| Compound | Space group | Case | Functional | Theoretical min. direct gap [eV] | lab value |
|---|---|---|---|---|---|
| Sc3InAlN5 | Imm2 | +1.5% biaxial strain in the (001) plane | DFT (LDA) | 1.212 | - |
| CdZnO2 | No. 156 | - | DFT-HSE06 | 0.866 | - |
| CaH2GeO4 | No. 122 | - | DFT (LDA) | 4.303 | - |
| cubic zinc monosulfide | - | - | DFT-PBEsol | 2.084 | band gap = 3.8 eV (cubic, single crystal) |
| nitratine (nitrate of soda) | - | - | DFT (LDA) | 3.155 | - |
| SnGeSi4N8 | Pm | +1.6% biaxial strain in the (001) plane | GFN1-xTB (tight binding) | 1.868 | - |
| alpha-aluminum(III) oxide | - | - | HSE06@PBE | 7.686 | band gap = 8.8 eV (α (sapphire)) |
| lonsdaleite germanium | - | biaxial ε_∥ = -3%, (0001) plane | DFT-HSE06 | 0.230 | - |
| GaAl3O6 | Cm | -0.8% uniaxial strain along [001] | DFT-PBE | 4.165 | GaAl3O6 (alloy, R-3c): band gap = 7.88 eV (film, XPS energy-loss onset) |
| ferroelectric lithium metatantalate | No. 161 | - | HSE06@PBE | 5.768 | smallest direct gap = 4.9 eV (298 K) |
| tetragonal zirconium oxide sulfide | - | -3.6% biaxial (110) strain at constant perpendicular cell length | GLLB-SC | 1.433 | - |
| Al2NP | No. 156 | - | DFT-HSE06 | 0.190 | - |
| Hf5S2Se8 | No. 164 | biaxial ε_∥ = +3%, (0001) plane | HSE06@PBE | 2.053 | - |
| SrPbZr2O6 | No. 25 | in the unit cell of CaPbZr2O6 | PBE0@PBE | 5.701 | - |
| W3MoO12 | P4 | -1.5% biaxial strain in the (001) plane | DFT (LDA) | 0.773 | - |
| SnSi2C3 | No. 119 | - | mBJ | 2.557 | - |
| wurtzite zinc monoxide | No. 186 | +1.5% strain applied along the [0001] axis | PBEsol+D3(BJ) | 0.685 | unstrained ZnO (P63mc): band gap = 3.37 eV (powder, 10 K, photoluminescence) |
| BST 50/50 (BaSrTi2O6) | No. 38 | +0.75% strain applied along the [001] axis | DFT (LDA) | 2.193 | BaSrTi2O6 (alloy, Pm-3m): smallest direct gap = 3.96 eV (film, optical transmittance) |
| Sc2O3 | R-3c | -2% uniaxial strain along [0001] | DFT-PBEsol | 4.295 | unstrained Sc2O3 (Ia-3): band gap = 6.0 eV (approximate) |
| CdZnTe2 | No. 31 | biaxial ε_∥ = +1%, (001) plane | PBE+D3 | 1.079 | - |
| BaPbSn2O6 | No. 123 | in the unit cell of BaPbTi2O6 | r2SCAN0 | 6.081 | - |
| Cu2ScGaO4 | Imm2 | - | SCAN | 1.758 | - |
| MoSeTe | - | ultrathin sheet, biaxial strain ε_∥ = +1% | DFT-HSE06 | 1.702 | - |
| ZrSnS4 | - | sheet, on the lattice of ZrSnSe4 | DFT-HSE06 | 1.647 | - |